DFT results

TiN (titanium mononitride), (001) slab, slab thickness = 6.3 Å
functional: DFT-r2SCAN
electron work function: 2.77 eV
experiment: TiN (Fm-3m): work function 3.74 eV (approximate value)

ordered Hf₀.₅Ti₀.₅Cl₄ (#2)
functional: SevenNet-0+D3(BJ) (machine-learned potential)
heat of formation: -1.87 eV atom⁻¹

Ge (germanium)
functional: r²SCAN+rVV10
average volume per atom: 22.8 Å^3/atom
experiment: volume 22.63 Å³/atom (diffraction)

AlH3 (R-3c), (11-20) surface, 11.2 Å film
functional: revPBE+D3(BJ)
remark: doubtful: it includes the strain energy of another functional's geometry
surface energy σ: 0.85 J/m2